First-principles data

Task: estimate the PBEsol result for BrClInK (No. 99) (+2% biaxial strain in the (100) plane).
Answer: unit cell dimension c 7.846 Å, density 3.895 g/cc, average nearest-neighbor distance 3.263 Å, minimum first-shell coordination distance d_min of In 3.328 Å, first-shell In bond distance (max.) 4.097 Å and ε_zz (z normal to the (100) plane) -1.085 %

Q: What does GFN1-xTB (tight binding) give for Al2Ga2P3Sb (No. 6) (remark: without LO-TO splitting)?
A: The highest Γ-point phonon frequency is 397 cm⁻¹.

Q: What does HSE06 give for a 2D slab of BiGeSbTe4?
A: The theoretical lowest direct bandgap is 0.960 eV.

When In (I4/mmm) is measured, the volume is 25.49 Å³/atom (diffraction).
Q: What does PBEsol give for In (I4/mmm)?
A: The cell volume per atom is 25.5 Å³ per atom.

In experiments on unstrained SrTe (Fm-3m), the refractive index is 2.408 (at 589 nm).
Q: What does PBE give for B1 strontium telluride (+1% uniaxial strain along [111])?
A: The average ε_∞ is 5.931, the static refractive index n(0) averaged over directions is 2.435 and the optical birefringence (extraordinary minus ordinary) is 0.005.

Q: What does PET-OMat-S (machine-learned potential) give for the hafnium tungsten oxide HfWO4 (No. 7)?
A: The bulk elastic modulus is 221 GPa.

Q: What does PBE give for the strontium titanium ruthenium oxide Sr2TiRuO6 (No. 123) (+1.5% biaxial strain in the (001) plane)?
A: The cell volume per atom is 12.5 Å³ per atom.

Task: estimate the PET-OMAD-S (machine-learned potential) result for dinickel germanide (No. 194).
Answer: cell volume per atom 11.4 Å³ per atom

Task: estimate the PET-OMat-S (machine-learned potential) result for Ag4PSbSr (No. 160) (-3% biaxial strain in the (0001) plane).
Answer: E_strained − E_unstrained 17.77 meV per atom and mean in-plane stress σ_∥ (positive = tensile) -4.441 GPa

Task: estimate the PBEsol result for Al2B3N6Sc (No. 157).
Answer: theoretical lowest direct bandgap 3.596 eV

Q: What does PBE give for B-phase vanadium dioxide (+0.8% biaxial strain in the (001) plane)?
A: The net magnetic moment μ is 0.33 μ_B/atom.

Task: estimate the RPBE result for AsLi2NPb (No. 123).
Answer: stiffness matrix element C33 103.4 GPa and stiffness matrix element C44 15.67 GPa

Q: What does PBEsol give for Sc2YInN4 (Pmm2)?
A: The directionally averaged hole effective mass (harmonic mean) is 0.364 m0, the modulus of rigidity (Hill average) is 124.4 GPa, the Young's modulus (Voigt–Reuss–Hill average) is 306.0 GPa, the ν_VRH is 0.230 and the polycrystalline P-wave velocity is 7.769 km/s.

Q: What does r2SCAN give for TaNbC2 (P4/mmm)?
A: The cell volume per atom is 11.2 Å³ per atom.

Q: What does PBEsol give for Ge2Si4Ta3 (No. 5) (+2% uniaxial strain along [100])?
A: The density of states within about 0.2 eV of the Fermi energy is 0.368 states/eV per atom.

Task: estimate the PBE result for Ba4HfO12Ti2Zr (No. 38) (+2% biaxial strain in the (100) plane).
Answer: lattice constant a 8.066 Å, lattice constant b 8.430 Å, unit cell dimension c 8.584 Å, density 6.298 g/cc, average nearest-neighbor distance 2.154 Å and minimum first-shell coordination distance d_min of Zr 2.093 Å

Experiment gives InGaO3 (P63/mmc) at ambient pressure a volume of 11.42 Å³/atom (diffraction).
Task: estimate the MACE-MPA-0 (machine-learned potential) result for the indium gallium oxide InGaO3 (No. 12) (at 8 GPa).
Answer: cell volume per atom 11.3 Å³ per atom

Task: estimate the optB88-vdW result for the Co-Cu-Ni compound CoCu2Ni (No. 8).
Answer: formation enthalpy 0.09 eV per atom

Task: estimate the PBE result for BiGe2SbTe5 (No. 156).
Answer: theoretical energy gap 0.19 eV

Measurements on LiMnO2 (Pmmn) find a volume of 9.23 Å³/atom (diffraction).
Q: What does MACE-MPA-0 (machine-learned potential) give for lithium manganese(III) oxide (No. 2)?
A: The cell volume per atom is 9.8 Å³ per atom.

Q: What does LDA give for GeLaRu3Si (No. 188)?
A: The density of states within about 0.4 eV of the Fermi energy is 0.805 states/eV per atom.

Task: estimate the PET-OMAD-S (machine-learned potential) result for GaAlSb2 (P-4m2).
Answer: softest optical mode frequency at q = 0 (negative if unstable) 59.87 cm⁻¹

Q: What does LDA+U give for the copper indium gallium oxide Cu2InGaO4 (No. 10)?
A: The theoretical energy gap is 0.80 eV.

Q: What does PBEsol give for YScInN3 (P3m1) (+1.6% biaxial strain in the (10-10) plane)?
A: The softest optical mode frequency at q = 0 (negative if unstable) is 89.54 cm⁻¹, the average ε_∞ is 9.492 and the static refractive index n(0) averaged over directions is 3.081.

Q: What does LDA give for BeGeAs2 (R3m) (remark: doubtful)?
A: The stiffness matrix element C44 is 48.57 GPa.

Q: What does PBEsol give for chromium tantalate (No. 109) (spins ferromagnetic)?
A: The lattice constant a is 6.577 Å, the unit cell dimension c is 5.969 Å, the density is 7.639 g/cc and the average nearest-neighbor distance is 1.943 Å.

Q: What does PET-OMAD-S (machine-learned potential) give for AsGa2P (No. 115) (on the lattice of In2PAs)?
A: The softest optical mode frequency at q = 0 (negative if unstable) is 92.07 cm⁻¹.

Q: What does revPBE give for hexagonal close-packed rhodium (remark: without LO-TO splitting)?
A: The highest Γ-point phonon frequency is 231 cm⁻¹.

Q: What does PBEsol give for InGa2Al2As5 (I-4m2) (+1% biaxial strain in the (001) plane)?
A: The electron effective mass m* is 0.04 m0.

Task: estimate the PBEsol result for the barium titanium tin oxide Ba2TiSnO6 (No. 123) (+2.4% biaxial strain in the (001) plane).
Answer: cell volume per atom 13.8 Å³ per atom

Task: estimate the LDA result for the Mn-Pt-Ag-Sn compound MnPtAgSn (No. 216) (on the lattice of MnPtAgGe).
Answer: net magnetic moment μ 0.92 μ_B/atom

Task: estimate the PBE result for GeSi10Sn (No. 8) (-3.6% biaxial strain in the (010) plane, other dimensions held) (remark: doubtful).
Answer: E_strained − E_unstrained 38.60 meV per atom